Simulation summary

Nb2BiNaO6 [Fm-3m] / DFT (r2SCAN) / theoretical band gap Eg 0.00 eV
Ba2ZrSnO6 [P4/mmm] / SevenNet-0 (machine-learned potential) / formation energy from the elements -2.77 eV atom⁻¹
NaO4I [I4_1/a], +2.4% strain applied along the [110] axis / PW91 (remark: without LO-TO splitting) / maximum zone-center phonon frequency (no LO-TO splitting) 718 cm⁻¹; vs experiment: unstrained NaO4I (I41/a): highest zone-centre phonon 847.3 cm⁻¹ (powder, 293 K, Raman)
WSnYbO6 [P4mm] / DFT (PBEsol) (remark: doubtful) / electronic density of states near the Fermi level (within about 0.2 eV) 0.701 states/eV per atom
Sc2TaSbN4 [P-6m2] / DFT (PBE) / electronic density of states near the Fermi level (within about 0.2 eV) 0.220 states/eV per atom
SnMg2Se6O, two-dimensional crystal / hybrid DFT (HSE06) (remark: doubtful) / CBM depth below vacuum 4.29 eV
Ag2AlBZrO6 [R3m] / DFT (PBE) / formation energy from the elements -1.95 eV atom⁻¹
Cd5ZnS3Se3 [P3m1], -1% biaxial strain in the (0001) plane / Stillinger-Weber (force field) / E_strain 2.101 meV atom⁻¹ / average in-plane stress (σxx + σyy)/2 (tensile > 0) -1.350 GPa